{"compound": "ruthenium silicide (RuSi2)", "space_group": "I4/mmm, #139", "method": "r2SCAN meta-GGA", "density of states within about 0.2 eV of the Fermi level [states/eV per atom]": 0.522, "mean Fermi velocity [10⁵ m/s]": 5.518}
{"compound": "NiCuIn3 intermetallic", "space_group": "P3m1, #156", "method": "WC", "density of states within about 0.2 eV of the Fermi level [states/eV per atom]": 0.268}
{"compound": "Zn5MgSe3Te3", "space_group": "P3m1, #156", "method": "PET-OMat-S (machine-learned potential)", "shear modulus (Hill average) [GPa]": 20.21, "Young's modulus (Hill average) [GPa]": 52.73, "elastic constant C11 [GPa]": 75.32, "elastic constant C12 [GPa]": 34.81, "elastic constant C13 [GPa]": 24.15, "elastic constant C33 [GPa]": 88.40}
{"compound": "ordered Hf0.5Zr0.5N", "space_group": "P-6m2, #187", "method": "PET-OMat-S (machine-learned potential)", "shear modulus (Hill average) [GPa]": 125.1, "Young's modulus (Hill average) [GPa]": 317.6, "elastic constant C11 [GPa]": 426.4, "elastic constant C12 [GPa]": 138.1, "elastic constant C13 [GPa]": 90.60, "elastic constant C33 [GPa]": 585.1}
{"compound": "monoclinic WO3", "space_group": "P21/c, #14", "method": "DFT (PBEsol)", "formation energy [eV per atom]": -2.21, "experiment": "formation enthalpy = -2.185 eV/atom"}
{"compound": "LiCuHBr", "space_group": "R3m", "method": "PET-MAD-S 1.6 (machine-learned potential)", "bulk modulus [GPa]": 31}
{"compound": "MoO3-II", "space_group": "P21/m", "method": "DFT-LDA", "energy relative to the Cmcm structure [meV/atom]": -9.51}
{"compound": "MoCoAl10 intermetallic", "space_group": "R-3, #148", "system": "uniaxially strained by -1.5% along [1-100], zero transverse strain", "method": "MACE-MPA-0 (machine-learned potential)", "energy relative to the unstrained cell [meV/atom]": 1.934, "uniaxial stress, positive in tension [GPa]": -2.890}
{"compound": "Ni2Pt2Co2RuMn", "space_group": "P4/mmm, #123", "system": "(001)-plane biaxial strain: -2.4%", "method": "DFT (PBE)", "magnetic moment [μB per atom]": 1.07}
{"compound": "SnSi2O6", "space_group": "C222", "system": "at 4 GPa", "method": "rigid-ion Morse (force field)", "volume [Å³ per atom]": 16.2}
{"compound": "lanthanum titanium bismuth oxide (La2TiBiO6)", "space_group": "P4/mmm, #123", "system": "at 5 GPa", "method": "DFT (PBEsol)", "volume [Å³ per atom]": 14.0}
{"compound": "Al2GaAsSb2", "space_group": "Pm, #6", "system": "under +2.25% shear between [010] and [100]", "method": "DFT (PBE)", "mean distance to the nearest neighbour [Å]": 2.576, "shortest distance from As to its first shell of neighbours [Å]": 2.492, "longest distance from As to its first shell of neighbours [Å]": 2.591}
{"compound": "chalcopyrite InCuSe2", "space_group": "I-42d, #122", "system": "+2% [001] uniaxial strain", "method": "PBE+D3(BJ)", "energy relative to the unstrained cell [meV/atom]": 1.021, "uniaxial stress, positive in tension [GPa]": 0.712}
{"compound": "ordered InSb0.25As0.75", "space_group": "P-43m, #215", "system": "under biaxial strain of +3% in the (001) plane, other dimensions fixed", "method": "MACE-MPA-0 (machine-learned potential)", "lowest optical phonon at the zone centre (negative if imaginary) [cm⁻¹]": 53.87}
{"compound": "Hg3Mg3S5Se", "space_group": "P3m1, #156", "method": "DFT (PBEsol)", "volume [Å³ per atom]": 19.5}
{"compound": "ordered WSe0.5Te1.5", "space_group": "P3m1, #156", "system": "+1.2% [11-20] uniaxial strain", "method": "PBE0", "computed smallest direct gap [eV]": 1.943}
{"compound": "CuInP2Se6", "system": "sheet, +2% uniaxial strain along a shortest lattice vector, other dimensions held", "method": "DFT (PBEsol)", "ionization energy [eV]": 5.08}
{"compound": "ordered Ge0.5Si0.5O2", "space_group": "C2, #5", "system": "uniaxially strained by +4.5% along [001], zero transverse strain", "method": "r2SCAN meta-GGA", "energy relative to the unstrained cell [meV/atom]": 2.580, "uniaxial stress, positive in tension [GPa]": 1.489}
{"compound": "iridium cobalt nickel silicide (Ir2CoNi5Si8)", "space_group": "Pm, #6", "system": "(001)-plane biaxial strain: +4.5%", "method": "DFT (PBE)", "lattice constant a [Å]": 5.497, "lattice constant b [Å]": 3.489, "lattice constant c [Å]": 11.17, "density [g/cm³]": 7.454, "mean distance to the nearest neighbour [Å]": 2.329, "shortest distance from Si to its first shell of neighbours [Å]": 2.288}
{"compound": "ordered MnSe0.25Te0.75", "space_group": "P4mm, #99", "method": "MACE-MPA-0 (machine-learned potential)", "remark": "doubtful: it includes the strain energy of another functional's geometry", "formation energy [eV per atom]": -0.16}
{"compound": "CoF2", "space_group": "P42/mnm", "method": "SevenNet-0 (machine-learned potential)", "volume [Å³ per atom]": 12.1, "experiment": "volume = 11.68 Å³/atom (293 K, diffraction)"}
{"compound": "TiWO5", "space_group": "C2", "method": "HSE06 hybrid DFT", "computed band gap [eV]": 3.44}
{"compound": "LuNbO4", "space_group": "P-4m2", "system": "at 20 GPa", "method": "DFT (PBEsol)", "volume [Å³ per atom]": 10.0}
{"compound": "gallium titanium tantalum oxide (GaTiTaO6)", "space_group": "P42nm, #102", "system": "at 7.5 GPa", "method": "DFT (PBE)", "electron effective mass [electron masses]": 1.01}